| Crystal | Symmetry | System | expt. | Theory | Remark | E_form [eV atom⁻¹] |
|---|---|---|---|---|---|---|
| SrCaCo4Ga3B | C2 | - | - | r2SCAN meta-GGA | - | -0.16 |
| Mo2W2Pd7Pt | Pmm2 | - | - | PET-OMat-S (machine-learned potential) | - | -0.14 |
| Cs4RuO4 | C2/m | - | - | r²SCAN+rVV10 | doubtful: it includes the strain energy of another functional's geometry | -1.42 |
| ordered Al2Se0.5S2.5 | Cm | - | - | r²SCAN+D3(BJ) | - | -1.25 |
| MgGeO3 (magnesium metagermanate) | P2_1/m | 2D slab, 1 layer thick | - | MACE-MPA-0+D3(BJ) (machine-learned potential) | - | -2.27 |
| Mg2Zn8Se2Te5S3 | Pm | - | - | r2SCAN meta-GGA | - | -0.81 |
| CuAu-ordered copper indium sulfide | P-4m2 | - | CuInS2 (I-42d): formation enthalpy = -222 kJ/mol (give or take 0.034, from 902 to 1,110 K, by Knudsen-cell mass spectrometry) | PET-OMat-S+D3(BJ) (machine-learned potential) | - | -0.55 |
| LaCo4B4 | P4_2/n | - | - | r²SCAN+rVV10 | - | -0.38 |
| LaRuCoB2 | I-4m2 | - | - | r²SCAN+rVV10 | - | -0.48 |
| Al4GaN3As2 | P1 | - | - | r²SCAN+D3(BJ) | doubtful: it includes the strain energy of another functional's geometry | -0.82 |
| GeSi7C7Sn | R3m | - | - | PET-OMAD-S (machine-learned potential) | - | 0.08 |
| Hf3Mn2Pd | P4/mmm | - | - | r²SCAN+rVV10 | doubtful: it includes the strain energy of another functional's geometry | -0.30 |